DFT results

## BiVTe4 in P-6m2
PBE results
remark: doubtful: it includes the strain energy of another functional's geometry
formation energy per atom: 0.0 eV atom⁻¹

## SnPb4Ge5 in I-4
PBEsol results
formation energy per atom: 0.2 eV atom⁻¹

## BaCu3Ru4O12 in Im-3
SevenNet-l3i5 (machine-learned potential) results
formation energy per atom: -1.0 eV atom⁻¹

## InBNSb in R3m
PBEsol results
formation energy per atom: 0.1 eV atom⁻¹

## In2O3 in Pbcn
PBEsol results
remark: doubtful: it includes the strain energy of another functional's geometry
formation energy per atom: -1.6 eV atom⁻¹
lab value: In2O3 (C-M2O3 type, Ia-3): formation enthalpy = -926 kJ/mol (298 K)

## EuGe2-type calcium disilicide
LDA results
formation energy per atom: -0.5 eV atom⁻¹
lab value: CaSi2 (R-3m): formation enthalpy = -151 kJ/mol

## Pb4SSeTe2 in Pm
LDA results
remark: doubtful: it includes the strain energy of another functional's geometry
formation energy per atom: -0.4 eV atom⁻¹

## cubic perovskite BaMoO3 in Pm-3m
LDA results
remark: doubtful: it includes the strain energy of another functional's geometry
formation energy per atom: -2.8 eV atom⁻¹
lab value: formation enthalpy = -1227 kJ/mol (give or take 0.031, at 298 K, by bomb calorimetry and emf)

## Ti2SiGe in Pmmm
r2SCAN results
formation energy per atom: -0.5 eV atom⁻¹

## sodium hexachlorotitanate in Fm-3m
PBEsol results
formation energy per atom: -1.7 eV atom⁻¹

## DyZnTl in P63/mmc
PBEsol results
formation energy per atom: -0.4 eV atom⁻¹

## W2Ta in I4/mmm
PBE results
remark: doubtful: it includes the strain energy of another functional's geometry
formation energy per atom: -0.1 eV atom⁻¹

## HfNb7N8 in Pmmm
vdW-DF-C09 results
formation energy per atom: -1.6 eV atom⁻¹

## lithium bismuthate in R3c
PBEsol results
formation energy per atom: -1.3 eV atom⁻¹

## trirutile iron(II) tantalate, ferromagnetic order
r2SCAN results
formation energy per atom: -2.8 eV atom⁻¹

## W3ZrSSe7 in P3m1
PET-OMat-S (machine-learned potential) results
remark: doubtful: it includes the strain energy of another functional's geometry
formation energy per atom: -0.7 eV atom⁻¹

## In3BN4 in Pm
PBE results
remark: doubtful: it includes the strain energy of another functional's geometry
formation energy per atom: 0.2 eV atom⁻¹

## Mg3PdAu8 in P-4m2
PBEsol results
formation energy per atom: -0.2 eV atom⁻¹

## Ga2TeSe in R3m
PET-OMat-S+D3(BJ) (machine-learned potential) results
formation energy per atom: -0.4 eV atom⁻¹

## Na3SbSe3 in P213
LDA results
remark: doubtful: it includes the strain energy of another functional's geometry
formation energy per atom: -0.8 eV atom⁻¹

## baddeleyite titanium dioxide
PBE results
remark: doubtful: it includes the strain energy of another functional's geometry
formation energy per atom: -3.0 eV atom⁻¹
lab value: TiO2 (phase not stated): formation enthalpy = -3.264 eV/atom (298 K)

## lanthanum gadolinium oxide in P3m1
MACE-MPA-0 (machine-learned potential) results
formation energy per atom: -3.6 eV atom⁻¹

## copper indium oxide in R3m
MACE-MPA-0 (machine-learned potential) results
formation energy per atom: -1.0 eV atom⁻¹

## La2FeAlO6 in P4/mmm
LAK results
remark: doubtful: it includes the strain energy of another functional's geometry
formation energy per atom: -3.1 eV atom⁻¹

## magnesium tin nitride in I-42d
PW91 results
formation energy per atom: -0.4 eV atom⁻¹

## Sr2HfSnO6 in P4/mcc
PBEsol results
formation energy per atom: -2.9 eV atom⁻¹

## K4Ni2O5 in P21/c
PBE+U results
formation energy per atom: -1.3 eV atom⁻¹

## TiSnS4 in Imma
PBEsol results
formation energy per atom: -0.8 eV atom⁻¹

## polar orthorhombic hafnium oxide in Pca21
PBE results
remark: doubtful: it includes the strain energy of another functional's geometry
formation energy per atom: -3.6 eV atom⁻¹
lab value: HfO2 (phase not stated): formation enthalpy = -1118 kJ/mol (298 K)

## Ba3Sr3Ge2S2 in P-4m2
PET-OMat-S (machine-learned potential) results
formation energy per atom: -0.8 eV atom⁻¹

## B2AlN3 in R3
r2SCAN results
formation energy per atom: -1.1 eV atom⁻¹

## SrPbRu2O6 in I-42m
PBE results
formation energy per atom: -1.4 eV atom⁻¹